Crystal; Symmetry; System; Method; Remark; Result; measured
InAl2PAs2; Immm, #71; keeping the GaAl2PAs2 lattice; PBEsol; -; lowest optical phonon at the zone centre (negative if imaginary) 83.67 cm⁻¹; -
TiTaNi2Al4; Pmm2; -2% uniaxial strain along [001]; HSE03+SOC; -; volume 14.2 Å³/atom; -
phenacite-type germanium(IV) nitride; -; -; PBEsol; -; "lowest optical phonon at the zone centre (negative if imaginary) 104.9 cm⁻¹; mean electronic relative permittivity 5.184; long-wavelength refractive index (mean over directions) 2.277; birefringence (extraordinary less ordinary index) 0.026"; Ge3N4 (Fd-3m): refractive index 2.4 (Brillouin scattering combined with laser ultrasonics)
BeHg6Se5Te2; R3m, #160; -; SevenNet-l3i5 (machine-learned potential); -; formation energy -0.22 eV/atom; -
In5AlP4As2; P3m1, #156; +2.4% biaxial (0001) strain at constant perpendicular cell length; LDA; doubtful: the gap is so narrow that the bands may be crossed or inverted; theoretical band gap 0.06 eV; -
TiSi3C4; P-4m2, #115; -; PBEsol; without LO-TO splitting; highest zone-center phonon frequency 854 cm-1; -
HgCdC4N4S4; I-4, #82; keeping the HgZnC4N4S4 lattice; DD-r2SCANH; -; theoretical smallest direct gap 5.008 eV; unstrained HgCdC4N4S4 (I-4): band gap 3.27 eV
BaPtGe3; I4mm, #107; -; HSE06; without LO-TO splitting; highest zone-center phonon frequency 204 cm-1; -
SrCoSi; P4/nmm, #129; -; PBEsol; without LO-TO splitting; highest zone-center phonon frequency 399 cm-1; -
TiTa2Al4; I4/mmm, #139; -; EAM (force field); -; "elastic constant C44 25.64 GPa; Poisson's ratio (Hill average) 0.405; longitudinal speed of sound in a polycrystal 4.507 km/s; transverse speed of sound in a polycrystal 1.802 km/s; elastic Debye temperature 231.1 K"; -
KAgSe; P4/nmm, #129; shear strain of +1.8% between the [001] and [110] directions; HSE06; -; lowest optical phonon at the zone centre (negative if imaginary) 50.57 cm⁻¹; -
YAlF6; Fm-3m, #225; biaxial ε∥ = -3%, (001) plane; BLYP; -; volume 15.5 Å³/atom; -
Rb2HfCl4Br2; I4/m, #87; -; PET-OMat-S+D3(BJ) (machine-learned potential); -; "shear modulus (Hill average) 5.58 GPa; Young's modulus (Hill average) 14.66 GPa; elastic constant C11 23.13 GPa; elastic constant C12 6.49 GPa; elastic constant C13 10.28 GPa; elastic constant C33 17.68 GPa"; -
Au3BiSe4; I-42m; -; SevenNet-0 (machine-learned potential); doubtful: it relaxed to a cell whose proportions differ from the given one's by over 8%; highest zone-centre vibration of the computed cell 145.6 cm⁻¹; -
β-strontium cyanamide; -; -; PBEsol; -; bulk modulus 63 GPa; -
Zr3WSi2; Fmm2, #42; -; TM; -; theoretical band gap 0.00 eV; -